At the r2SCAN+U level, cubic Sr₂MnPoO₆ (Fm3̄m) shows a V/N of 13.4 A^3/atom. At the r2SCAN level, YAlSi (Cmcm) shows a V/N of 19.6 A^3/atom. When it is measured, the volume is 19.57 Å³/atom (diffraction). According to r2SCAN+rVV10, rhombohedral PbGe₇Te₈ (R3m) has a V/N of 28.1 A^3/atom. At the PBE level, tetragonal Lu₂Pd₄ZnIn (P4/mmm) shows a V/N of 18.3 A^3/atom. At the PBE level, orthorhombic ZrTa₂B₄ (Immm) shows a V/N of 10.9 A^3/atom. At the r2SCAN level, Ba2BiCuO6 (Fm-3m) shows a V/N of 13.9 A^3/atom. At the r2SCAN level, tetragonal KNaMn₂As₂ (P4/nmm) shows a V/N of 22.7 A^3/atom. At the r2SCAN+U+rVV10 level, tetragonal W₂Cl₇ (P4₂/mmc) shows a V/N of 27.2 A^3/atom. According to r2SCAN+rVV10, orthorhombic Na₂CN₂ (sodium cyanamide) (Fdd2) has a V/N of 14.2 A^3/atom. At the r2SCAN+U level, monoclinic AgFeF₅ (C2/m) shows a V/N of 14.3 A^3/atom. According to r2SCAN, trigonal LiBa₃CoVO₈ (P3m1) has a V/N of 15.2 A^3/atom. According to r2SCAN, orthorhombic NaRhGe (Pnma) has a V/N of 17.4 A^3/atom.